Simulation summary

crystal	symmetry	system	experimental value	method	remark	electron-phonon resistivity at 300 K [μΩ·cm]
In<sub>2</sub>Zn	Fm-3m	-	-	DFT (PBEsol)	doubtful	8
δ-Al3Ni2	P-3m1	+3% uniaxial strain along [0001]	-	DFT (r2SCAN)	-	5
rock-salt LaS	Fm-3m	(001) in-plane biaxial strain of +3%, no out-of-plane cell relaxation	unstrained LaS (NaCl type, Fm-3m): resistivity 30 μΩ cm	DFT (PBEsol)	-	18
L12 SnPt<sub>3</sub>	Pm-3m	under an applied pressure of 2 GPa	SnPt3 (Pm-3m): resistivity 162 μΩ cm (film, 60 nm, 295 K, DC transport on a Hall bar)	DFT (PBEsol)	-	51
Mg3InC	Pm-3m	-	-	DFT (PBEsol)	-	10
γ-AlTi	-	-	AlTi (phase not stated): resistivity 48.5 μΩ cm (fused sample)	DFT (PBEsol)	-	20
Au	Fm-3m	+3% biaxial strain in the (110) plane, other dimensions held	unstrained Au (Fm-3m): resistivity 2.4 μΩ cm (300 K)	DFT (PBEsol)	-	4
NaAlGe	P4/nmm	-	resistivity 300 μΩ cm (anti-PbFCl type, tetragonal, single crystal, in the basal plane, 300 K, four-terminal resistivity)	DFT (PBEsol)	doubtful	122
Pt<sub>7</sub>Li	Fm-3m	-	-	DFT (PBEsol)	-	10
hexagonal MoP	-	uniaxially strained by +1.5% along [1-100], zero transverse strain	-	DFT (PBEsol)	-	11
VTaC<sub>2</sub>	R3m	-	-	DFT (PBEsol)	-	31
L12 Pd<sub>3</sub>Ti	-	uniaxial strain ε = +0.8% along [001]	-	DFT (PBEsol)	-	12